Calculated properties

With HSE06, we obtain for cubic IrRuSc₂(110) (space group Fm3̄m, cubic) (t_film = 4.5 Å) a calculated band gap of 0.00 eV. With r2SCAN, we obtain for a neutral Cr-on-Ga antisite in CrRh6Ga (space group P4/mmm) (32-atom cell) a density of states within about 0.4 eV of the Fermi level of 0.918 states/eV per atom, a spin polarisation near the Fermi level of 24.08 %, a net spin moment of the cell of 6.657 μB and a largest spin moment on one atom of 2.700 μB. With PBEsol, we obtain for YbZn2As2 (space group P-3m1) a formation energy of -0.64 eV/atom. With MACE-MPA-0 (machine-learned potential), we obtain for rhombohedral Ru₂TaZrBa₄O₁₂ (space group R3̄m, rhombohedral) a formation energy of -2.59 eV/atom. With PBEsol, we obtain for an iodine dopant on a sulfur site (I_S) (site 1 of 4) in 8H-ZnS (space group P6₃mc, hexagonal) (1 of 32 replaced) a substitution energy of 2.49 eV. With r2SCAN, we obtain for the neutral nitrogen interstitial (Nᵢ) in monoclinic Co₃Y (space group C2/m, monoclinic) (36-atom simulation cell, Y-rich chemical potentials) (remark: doubtful) a formation energy of -0.37 eV. With r2SCAN, we obtain for a sodium dopant on a zirconium site (Na_Zr) in CdI2-type ZrTe₂ (1 of 9 replaced) (remark: doubtful: it includes the strain energy of another functional's geometry) a substitution energy of 3.00 eV. Calculations on Zn substituting for Ni in Ir2CoNi (space group I4/mmm) (1 in 8) with PBEsol (remark: doubtful) yield a density of states within about 0.4 eV of the Fermi level of 1.399 states/eV per atom, a spin polarisation near the Fermi level of -6.72 %, a net spin moment of the cell of 3.146 μB and a largest spin moment on one atom of 0.709 μB. With BEEF-vdW, we obtain for tetragonal FeTaTi₂(110) (space group P4/mmm, tetragonal) (t_film = 8.4 Å) a density of states within about 0.2 eV of the Fermi level of 0.977 states/eV per atom. As measured, CeSi2 (I41/amd) has a band gap of 0 eV (a metal, no gap). With N12-SX, we obtain for tetragonal CeSi₂ (space group I4₁/amd, tetragonal) a calculated band gap of 0.00 eV. With HSE06, we obtain for a silicon dopant on a nitrogen site (Si_N) (site 7 of 8) in trigonal AlGaN₂ (space group P3m1, trigonal) (with 4.17% silicon) a calculated widest gap near the Fermi level of 1.269 eV, a calculated gap between filled and empty levels of 0.000 eV and a largest spin moment on one atom of 0.197 μB. As measured, SnS2 (P-3m1) has a band gap of 2.2 eV (n-type). Calculations on a zirconium dopant on a tin site (Zr_Sn) in 2H-SnS₂ (1 of 9 replaced) with DD-RSH-CAM yield a calculated widest gap near the Fermi level of 2.301 eV and a calculated gap between filled and empty levels of 2.301 eV. With PET-OMat-S (machine-learned potential), we obtain for tetragonal NiFeCaSi₂ (space group I4̄m2, tetragonal) a shear modulus (Hill average) of 73.99 GPa, a Young's modulus (Hill average) of 181.0 GPa, an elastic constant C11 of 203.7 GPa, an elastic constant C12 of 55.19 GPa, an elastic constant C13 of 71.88 GPa and an elastic constant C33 of 175.7 GPa. With PBEsol, we obtain for a neutral barium self-interstitial (Baᵢ) in tetragonal Ga₄Pd₃Ba (space group P4/mmm, tetragonal) (32-atom supercell) a density of states within about 0.4 eV of the Fermi level of 0.461 states/eV per atom. Calculations on an iron dopant on a cobalt site (Fe_Co) (site 4 of 4) in trigonal CuCo (space group P3m1, trigonal) (with 25% iron) with PBEsol+DMFT yield a largest lasting moment of a d shell in the paramagnet of 1.358 μB and a largest instantaneous moment of a d shell of 2.200 μB. Calculations on La2Pd6SnGe (space group C2/m) with SOGGA (remark: doubtful: it relaxed to a cell whose proportions differ from the given one's by over 8%) yield a volume of 19.1 Å³/atom. Calculations on tetragonal Pd₄ZrCa₃(110) (space group P4/mmm, tetragonal) (t_film = 7.2 Å) with PBEsol yield a surface energy of 0.97 J/m2. Calculations on the (100) surface of CoNiInSb (space group P21) (4.9 Å film) with r2SCAN+SOC yield a surface energy of 0.52 J/m2. With BEEF-vdW, we obtain for rhombohedral NiBaGe₂(112̄0) (space group R3̄m, rhombohedral) (t_film = 14.2 Å) a calculated band gap of 0.00 eV. Calculations on orthorhombic ReWSe₄ (space group Pmmn, orthorhombic) with r2SCAN+D3(BJ) yield a volume of 20.4 Å³/atom. Calculations on a neutral missing aluminum atom (V_Al) in rhombohedral Al₃Ag₄ (space group R3, rhombohedral) (28-atom supercell) with LDA yield a density of states within about 0.4 eV of the Fermi level of 0.288 states/eV per atom. Calculations on tetragonal AlNiHf₄ (space group P4/mcc, tetragonal) with HSE06 yield a calculated band gap of 0.00 eV. With TASK, we obtain for a neutral niobium-on-hafnium antisite (Nb_Hf) (site 2 of 2) in orthorhombic NbZrHf₂N₄ (space group Pmm2, orthorhombic) (32-atom supercell) a density of states within about 0.4 eV of the Fermi level of 0.293 states/eV per atom. With r2SCAN, we obtain for a lead dopant on a silicon site (Pb_Si) in tetragonal Cu₄Nb₅Si₄ (space group I4/m, tetragonal) (1 of 12 replaced) (remark: doubtful: two programs disagree under PBEsol) a substitution energy of 3.32 eV. Calculations on a molybdenum dopant on a tantalum site (Mo_Ta) (site 5 of 7) in monoclinic WTa₇C₄ (space group Pm, monoclinic) (1 of 14 replaced) with r2SCAN+SOC yield a density of states within about 0.4 eV of the Fermi level of 0.323 states/eV per atom. Calculations on orthorhombic Ni₂CoTi₃ (space group Immm, orthorhombic) with r2SCAN yield a density of states within about 0.4 eV of the Fermi level of 0.799 states/eV per atom and an energy of mixing from TiCo and TiNi in the Immm structure of 3.370 meV/atom. With r2SCAN+D3(BJ), we obtain for a neutral missing oxygen atom (V_O) in monoclinic NbOBrI₂ (space group C2, monoclinic) (30-atom supercell) a net spin moment of the cell of 2 μB. With r2SCAN, we obtain for ScPd6Sn2 (space group P-62m) a density of states within about 0.2 eV of the Fermi level of 0.270 states/eV per atom. With vdW-DF2, we obtain for Sr6LiMgPd6 (space group C2/m) (remark: doubtful: it includes the strain energy of another functional's geometry) a formation energy of -0.75 eV/atom. With PBEsol, we obtain for a neutral Na vacancy in NaBiTi2O6 (space group P4mm) (40-atom cell) (remark: doubtful) a net spin moment of the cell of 0.184 μB and a largest spin moment on one atom of 0.013 μB. With r2SCAN, we obtain for a neutral missing antimony atom (V_Sb) in hexagonal Mg₂Ba₂Sb₂O (space group P6₃/mmc, hexagonal) (42-atom supercell) (remark: doubtful) a net spin moment of the cell of 0.334 μB and a largest spin moment on one atom of 0.011 μB. Calculations on Ga substituting for Ge in Cu2GeSSe2 (space group Cm) (1 in 5) with PBEsol yield a substitution energy of -0.94 eV.